Simulation summary

Calculations on rhombohedral germanium telluride (at 2 GPa) with r2SCAN meta-GGA yield an average volume per atom of 26.4 A^3/atom. When GeTe (Fm-3m) at ambient pressure is measured, the volume is 27.27 Å³/atom (diffraction).